Computed values

| compound | space group | case | theory | remark | result | measured |
|---|---|---|---|---|---|---|
| Cu₂ZnIn₂S₅ | Cm | - | HSE | - | calculated least direct gap 1.19 eV; density 4.55 g/cm³; energy above competing phases 12 meV/atom | - |
| Li₆Zn₂In₄Ga₈Se₁₂S₅ | P-3m1 | - | an independent-particle absorption spectrum (r²SCAN, shifted to HSE06's gap) | - | calculated height of the onset of absorption above the band gap 0.50 eV; birefringence at 589 nm 0.035; refractive index at 589 nm 2.75 | - |
| BP₃O₆N₂ | P1 | (11-2) face | r²SCAN | may be polar | surface energy 2.03 J/m² | - |
| Cu₂BN | R3m | - | r²SCAN, from the Fermi surface | - | mean plasma frequency 5.48 eV | - |
| Rb₁₀Pt₉S₁₄ | R3m | (0001) face | r²SCAN | may be polar | surface energy 0.15 J/m² | - |
| ordered Hf₀.₅Zr₀.₅N | I4₁/amd | - | r²SCAN | - | net magnetic moment 0.00 μB per atom | - |
| Mg3PbO | Pm-3m | (211) surface | r²SCAN+rVV10 | - | work function 3.43 eV | - |
| zinc-blende ZnS | F-43m | no spin | r²SCAN+rVV10 | - | volume 19.3 Å³ per atom | ZnS (F-43m): volume = 19.84 Å³/atom (diffraction) |
| K₂CuVSe₂S₂ | C2 | - | r²SCAN | - | net magnetic moment 0.00 μB per atom | - |
| ordered MoTe₁.₂₅Se₀.₇₅ | Pm | - | r²SCAN+rVV10 | - | formation energy -0.39 eV per atom | - |
| Zn₂AuAlTe₄ | I-42m | temperature: 600, bands: hse06, carriers: holes, doping: 19 | strained cells' stresses (r²SCAN) | - | longitudinal modulus, as AMSET was given it 83 GPa | - |
| NiPd4In5 | P4/mmm | - | r²SCAN | - | mean ε2 of the transitions between bands from 800 to 2500 nm 3.5; mean absorption of a small sphere in water from 700 to 1350 nm 6.8 μm² per μm³; mean absorption of a small sphere in water from 400 to 700 nm 24.9 μm² per μm³ | - |
| CuPdAl2O4 | R-3m | (10-17) surface | r²SCAN | - | surface energy 1.46 J/m² | - |
| LiCuIn₂Te₄ | I-4 | - | r²SCAN+rVV10 | - | shear modulus 16 GPa; Young's modulus 42 GPa | - |
| CuSn2SbTe4 | R3m | - | a learned potential, harmonic, on a structure that the potential relaxed and DFT didn't | - | lowest optical phonon at Γ (negative if imaginary) by a learned potential 25 cm⁻¹; highest phonon at Γ without the LO shift by a learned potential 169 cm⁻¹; lowest phonon among the waves that double the cell (negative if imaginary) by a learned potential 5 cm⁻¹; most imaginary phonon (negative, or 0 if there is none) by a learned potential 0 cm⁻¹; top of the phonon spectrum by a learned potential 170 cm⁻¹; mean phonon frequency by a learned potential 89 cm⁻¹ | - |
| KAu₂Tl | Pmma | - | r²SCAN | - | volume 26.6 Å³ per atom | - |